First-principles data

V3O7 in P21/m by r2SCAN+U → theoretical density 2.88 g/cm3 [experimental value: V3O7 (C2/c): density 3.58 g/cm³]
ErCl3 in P63/m by HSE06 hybrid DFT (remark: 4f levels left out) → calculated energy gap 5.1 eV
InAlCl4 in Pnma by r2SCAN+rVV10 → atomic volume 28 Å³/atom [experimental value: volume 29.78 Å³/atom (298 K, diffraction)]
K4Cd2SnAs4 in I-42m by HSE06 hybrid DFT → calculated energy gap 1.2 eV
CsScS2 in P63/mmc by HSE06 hybrid DFT → calculated Eg (direct) 3.59 eV
Gd3CoGa5 in P-62m by r2SCAN meta-GGA → largest site-resolved magnetic moment 7.18 μB, saturation magnetisation μ_0M_s 0.00 T, magnitude of the spin polarization at the Fermi level 0.0 %
Sc2CAs in P63/mmc by r2SCAN meta-GGA → atomic volume 16 Å³/atom
YMo4C4 in I4/m, treated as non-magnetic by r2SCAN meta-GGA → compression modulus 206 GPa
CsPaSe3 in P63/mmc by HSE06 hybrid DFT → calculated Eg (direct) 1.42 eV
MnSeO3·H2O in Ama2 by r2SCAN+U → largest site-resolved magnetic moment 4.23 μB, saturation magnetisation μ_0M_s 0.00 T, ferromagnetic stabilization energy relative to the lowest competing magnetic order -4.8 meV per magnetic atom
LuHf5 in P-62m by r2SCAN meta-GGA → atomic volume 23 Å³/atom
KCu2Mo2Cl9 in P1 by r2SCAN meta-GGA → magnetic moment 0.0 Bohr magnetons per atom